With M06, we obtain for fergusonite LaNbO4 (C2/c) a theoretical smallest direct gap of 6.271 eV. Experiment gives it a band gap of 4.35 eV (monoclinic fergusonite, powder, UV-vis diffuse reflectance). Calculations on TlInBi2O8 (C2/m) with r2SCAN yield a volume of 16 Å³ per atom.